DFT results

When the lanthanum yttrium chromium nitride LaYCrN4 (P21/m) is calculated with DFT (PBEsol), the volume per atom is 14.0 A^3/atom.
When Al5 Ga1 P3 Sb3 (Pmm2) is calculated with DFT (PBEsol), the volume per atom is 24.4 A^3/atom.
We ran r2SCAN+rVV10 on PdSiS3 (C2/m) and found that its volume per atom is 20.7 A^3/atom.
We ran PET-OMat-S (machine-learned potential) on Fe4 S4 Se1 Te3 (Cm) and found that its volume per atom is 17.4 A^3/atom.
As measured, Sc2Te3 (Fddd) has a volume of 29.41 Å³/atom (298 K, diffraction). When the scandium telluride Sc2Te3 (Fddd) is calculated with HSE06 hybrid DFT, the volume per atom is 30.1 A^3/atom.
In the lab, CoPt (P4/mmm) shows a volume of 13.34 Å³/atom (diffraction). We ran EAM (force field) on the Co-Pt compound CoPt (I41/amd) and found that its volume per atom is 12.9 A^3/atom.
We ran r2SCAN meta-GGA on Mg1 Mn1 Se1 Te1 (Pmm2) and found that its volume per atom is 29.2 A^3/atom.
When FeAl6Ge2 (P-62m) is calculated with DFT (PBEsol), the volume per atom is 15.7 A^3/atom.
When Cl1 Cu1 I1 (C2/m) is calculated with r2SCAN+D3(BJ), the volume per atom is 25.9 A^3/atom.
We ran MACE-MPA-0 (machine-learned potential) on the Ir-Cu-Al compound Ir2Cu3Al5 (C2/m) and found that its volume per atom is 14.7 A^3/atom.
We ran DFT (PBEsol) on the Fe-Co-Pd compound FeCo3Pd2 (P-3m1) and found that its volume per atom is 12.2 A^3/atom.
We ran r2SCAN meta-GGA on Ag4Zn2Ga5 (C2/m) and found that its volume per atom is 16.7 A^3/atom.
When the barium molybdenum tungsten selenide BaMoW2Se3 (P21/m) is calculated with optPBE-vdW, the volume per atom is 23.1 A^3/atom.
Experiment gives Bi2WO6 (C2/m) a volume of 14.40 Å³/atom (diffraction). When Bi2WO6 (C2/m) is calculated with PET-OMAD-S (machine-learned potential), the volume per atom is 13.8 A^3/atom.
When CuAgIrBr6 (R3) is calculated with r2SCAN+D3(BJ), the volume per atom is 25.1 A^3/atom.
We ran PET-OMAD-S (machine-learned potential) on Li4 S5 Se1 Si2 (Cm) and found that its volume per atom is 19.8 A^3/atom.
We ran r2SCAN meta-GGA on InGa3Se4 (Pm-3m) and found that its volume per atom is 21.8 A^3/atom.
We ran r2SCAN meta-GGA on the Ba-La-Au compound BaLaAu4 (I-4m2) and found that its volume per atom is 26.9 A^3/atom.
When the magnesium rhodium germanide MgRh4Ge6 (I-42m) is calculated with DFT (PBEsol), the volume per atom is 16.9 A^3/atom.
We ran DFT (PBEsol) on AuIn4Sb (R-3m) and found that its volume per atom is 26.8 A^3/atom.
We ran HSE06 hybrid DFT on P1 Sc2 Se1 (R-3m) and found that its volume per atom is 19.4 A^3/atom.
We ran r2SCAN meta-GGA on Al3 Ge2 Nb1 O14 Sr3 (P321) and found that its volume per atom is 13.2 A^3/atom.
We ran mBEEF on CoMg3In (P4/mmm) and found that its volume per atom is 21.9 A^3/atom.
We ran DFT (PBEsol) on the Ru-Pt-Ni-Al compound RuPtNi3Al3 (Amm2) and found that its volume per atom is 12.4 A^3/atom.